Simulation summary

With r²SCAN, we obtain for rhombohedral FeCo3Ge (R-3m) a largest site-resolved magnetic moment of 3.06 Bohr magnetons, a saturation magnetic polarisation Js of 1.49 T, an abs((N_↑ − N_↓)/(N_↑ + N_↓)) at EF of 4 % and an energy change from FM to the most stable non-FM ordering of 92 meV per magnetic atom.
With r²SCAN, we obtain for orthorhombic Ac2MnO5 (Pnma) a largest site-resolved magnetic moment of 2.41 Bohr magnetons, a saturation magnetic polarisation Js of 0.00 T and an energy change from FM to the most stable non-FM ordering of -12 meV per magnetic atom.
With r²SCAN+U+rVV10, we obtain for triclinic Gd2W4O15 (P-1) (remark: the magnetic order is undecided) a largest site-resolved magnetic moment of 6.85 Bohr magnetons, a saturation magnetic polarisation Js of 0.54 T and an energy change from FM to the most stable non-FM ordering of 0.0 meV per magnetic atom.
With r²SCAN+U, we obtain for glaserite-type Na3Fe(PO4)2 a largest site-resolved magnetic moment of 4.06 Bohr magnetons, a saturation magnetic polarisation Js of 0.00 T and an energy change from FM to the most stable non-FM ordering of -6 meV per magnetic atom. Measurements on it find a saturation moment per atom of 0.375 μB (powder, in a saturating field, 1.4 K, pulsed-field magnetisation to 50 T).
Calculations on tetragonal Ba2As (I4/mmm) with r²SCAN+rVV10 (remark: the magnetic order is undecided) yield a largest site-resolved magnetic moment of 0.04 Bohr magnetons, a saturation magnetic polarisation Js of 0.01 T and an abs((N_↑ − N_↓)/(N_↑ + N_↓)) at EF of 2 %.
With r²SCAN+rVV10, we obtain for monoclinic In4SbS8 (Cm) (remark: the magnetic order is undecided) a largest site-resolved magnetic moment of 0.21 Bohr magnetons, a saturation magnetic polarisation Js of 0.04 T, an abs((N_↑ − N_↓)/(N_↑ + N_↓)) at EF of 24 % and an energy change from FM to the most stable non-FM ordering of 0.0 meV per magnetic atom.
With r²SCAN, we obtain for CrP (Pnma) a largest site-resolved magnetic moment of 2.32 Bohr magnetons, a saturation magnetic polarisation Js of 0.00 T, an abs((N_↑ − N_↓)/(N_↑ + N_↓)) at EF of 0.00 % and an energy change from FM to the most stable non-FM ordering of -70 meV per magnetic atom.
With r²SCAN, we obtain for tetragonal manganese gallium sulfide (MnGa2S4) (I-4) a largest site-resolved magnetic moment of 4.21 Bohr magnetons, a saturation magnetic polarisation Js of 0.00 T and an energy change from FM to the most stable non-FM ordering of -7 meV per magnetic atom.
With r²SCAN, we obtain for tetragonal Ba3NiO5 (I4/mcm) a largest site-resolved magnetic moment of 1.93 Bohr magnetons, a saturation magnetic polarisation Js of 0.30 T, an abs((N_↑ − N_↓)/(N_↑ + N_↓)) at EF of 100 % and an energy change from FM to the most stable non-FM ordering of 7 meV per magnetic atom.
Calculations on Pb11Ta5O26 (C2/m) with r²SCAN yield a largest site-resolved magnetic moment of 0.11 Bohr magnetons, a saturation magnetic polarisation Js of 0.02 T and an abs((N_↑ − N_↓)/(N_↑ + N_↓)) at EF of 26 %.
With r²SCAN, we obtain for monoclinic Ti6C2N (C2/m) a largest site-resolved magnetic moment of 0.04 Bohr magnetons, a saturation magnetic polarisation Js of 0.04 T and an abs((N_↑ − N_↓)/(N_↑ + N_↓)) at EF of 5 %.
With r²SCAN, we obtain for tetragonal U2IrC2 (I4/mmm) a largest site-resolved magnetic moment of 1.15 Bohr magnetons, a saturation magnetic polarisation Js of 0.40 T, an abs((N_↑ − N_↓)/(N_↑ + N_↓)) at EF of 64 % and an energy change from FM to the most stable non-FM ordering of 25 meV per magnetic atom.
With r²SCAN, we obtain for tetragonal CePt3B (P4mm) (remark: the magnetic order is undecided) a largest site-resolved magnetic moment of 0.86 Bohr magnetons, a saturation magnetic polarisation Js of 0.13 T, an abs((N_↑ − N_↓)/(N_↑ + N_↓)) at EF of 65 % and an energy change from FM to the most stable non-FM ordering of 1 meV per magnetic atom.
With r²SCAN, we obtain for monoclinic Ba4GaO (P2_1/m) a largest site-resolved magnetic moment of 0.17 Bohr magnetons, a saturation magnetic polarisation Js of 0.00 T, an abs((N_↑ − N_↓)/(N_↑ + N_↓)) at EF of 0.00 % and an energy change from FM to the most stable non-FM ordering of -6 meV per magnetic atom.
With r²SCAN, we obtain for orthorhombic Gd3SbO7 (Cmcm) (remark: the magnetic order is undecided) a largest site-resolved magnetic moment of 6.88 Bohr magnetons, a saturation magnetic polarisation Js of 0.00 T and an energy change from FM to the most stable non-FM ordering of -3 meV per magnetic atom.
With HSE06, we obtain for pyrochlore gadolinium zirconate a largest site-resolved magnetic moment of 6.87 Bohr magnetons, a saturation magnetic polarisation Js of 0.00 T and an energy change from FM to the most stable non-FM ordering of -1 meV per magnetic atom.
With r²SCAN, we obtain for Cu2Fe3S10 (P1) (remark: the magnetic order is undecided) a largest site-resolved magnetic moment of 0.35 Bohr magnetons, a saturation magnetic polarisation Js of 0.05 T, an abs((N_↑ − N_↓)/(N_↑ + N_↓)) at EF of 33 % and an energy change from FM to the most stable non-FM ordering of 0.0 meV per magnetic atom.
With r²SCAN+rVV10, we obtain for tetragonal ScTiSb (I4/mmm) a largest site-resolved magnetic moment of 0.77 Bohr magnetons, a saturation magnetic polarisation Js of 0.00 T, an abs((N_↑ − N_↓)/(N_↑ + N_↓)) at EF of 0.00 % and an energy change from FM to the most stable non-FM ordering of -17 meV per magnetic atom.
With r²SCAN, we obtain for rhombohedral MnZrO3 (R-3) a largest site-resolved magnetic moment of 4.16 Bohr magnetons, a saturation magnetic polarisation Js of 0.00 T and an energy change from FM to the most stable non-FM ordering of -18 meV per magnetic atom.
With r²SCAN, we obtain for rhombohedral Ba2Ir3O8 (R-3m) (remark: the magnetic order is undecided) a largest site-resolved magnetic moment of 0.25 Bohr magnetons, a saturation magnetic polarisation Js of 0.00 T, an abs((N_↑ − N_↓)/(N_↑ + N_↓)) at EF of 0.00 % and an energy change from FM to the most stable non-FM ordering of -3 meV per magnetic atom.
Calculations on tetragonal Ti3In2 (P4/m) with r²SCAN yield a largest site-resolved magnetic moment of 1.27 Bohr magnetons, a saturation magnetic polarisation Js of 0.00 T, an abs((N_↑ − N_↓)/(N_↑ + N_↓)) at EF of 0.00 % and an energy change from FM to the most stable non-FM ordering of -24 meV per magnetic atom.
Calculations on tetragonal MgV2O4 (I4_1/a) with r²SCAN+U yield a largest site-resolved magnetic moment of 1.51 Bohr magnetons, a saturation magnetic polarisation Js of 0.00 T and an energy change from FM to the most stable non-FM ordering of -24 meV per magnetic atom. Experiment gives MgV2O4 (tetragonally distorted spinel, I-4m2) an ordered moment of 0.47 μB (for V, neutron diffraction).
Calculations on cubic potassium hexafluoromolybdate(III) (K3MoF6) (Fm-3m) with r²SCAN+U (remark: the magnetic order is undecided) yield a largest site-resolved magnetic moment of 1.72 Bohr magnetons, a saturation magnetic polarisation Js of 0.19 T and an energy change from FM to the most stable non-FM ordering of 0.0 meV per magnetic atom.
With r²SCANh, we obtain for Mo2O3 (R-3c) a largest site-resolved magnetic moment of 0.95 Bohr magnetons and a saturation magnetic polarisation Js of 0.00 T.
With r²SCAN, we obtain for tetragonal VFe4Co (P4/mmm) a largest site-resolved magnetic moment of 2.96 Bohr magnetons, a saturation magnetic polarisation Js of 1.71 T and an abs((N_↑ − N_↓)/(N_↑ + N_↓)) at EF of 22 %.
With r²SCAN+rVV10, we obtain for HoFe2Ge2 (I4/mmm) (remark: 4f moments left out) a largest site-resolved magnetic moment of 2.74 Bohr magnetons, a saturation magnetic polarisation Js of 0.75 T, an abs((N_↑ − N_↓)/(N_↑ + N_↓)) at EF of 2 % and an energy change from FM to the most stable non-FM ordering of 35 meV per magnetic atom. In experiments on it, the saturation moment per atom is 1.94 μB (along c, 2 K, SQUID magnetisation at 55 kOe).
With r²SCAN, we obtain for monoclinic MgTiFeRu2Rh3B2 (P2/m) a largest site-resolved magnetic moment of 3.29 Bohr magnetons, a saturation magnetic polarisation Js of 0.00 T, an abs((N_↑ − N_↓)/(N_↑ + N_↓)) at EF of 0.00 % and an energy change from FM to the most stable non-FM ordering of -25 meV per magnetic atom.
With r²SCAN, we obtain for monoclinic In2V2O7 (C2/m) a largest site-resolved magnetic moment of 0.76 Bohr magnetons, a saturation magnetic polarisation Js of 0.00 T and an energy change from FM to the most stable non-FM ordering of -1 meV per magnetic atom.
With r²SCAN, we obtain for monoclinic Tl2Mn3S6 (C2/m) a largest site-resolved magnetic moment of 3.62 Bohr magnetons, a saturation magnetic polarisation Js of 0.53 T, an abs((N_↑ − N_↓)/(N_↑ + N_↓)) at EF of 100 % and an energy change from FM to the most stable non-FM ordering of 25 meV per magnetic atom.
With r²SCAN, we obtain for tetragonal Fe5Ni4 (I4/mmm) a largest site-resolved magnetic moment of 2.94 Bohr magnetons, a saturation magnetic polarisation Js of 1.94 T, an abs((N_↑ − N_↓)/(N_↑ + N_↓)) at EF of 67 % and an energy change from FM to the most stable non-FM ordering of 105 meV per magnetic atom.
With r²SCAN+U, we obtain for monoclinic Mg2FeTa2O8 (C2/c) (remark: the magnetic order is undecided) a largest site-resolved magnetic moment of 3.44 Bohr magnetons, a saturation magnetic polarisation Js of 0.32 T and an energy change from FM to the most stable non-FM ordering of -1 meV per magnetic atom.
Calculations on monoclinic SrCa3Cu (P2_1/m) with r²SCAN yield a largest site-resolved magnetic moment of 0.06 Bohr magnetons, a saturation magnetic polarisation Js of 0.00 T and an abs((N_↑ − N_↓)/(N_↑ + N_↓)) at EF of 0.00 %.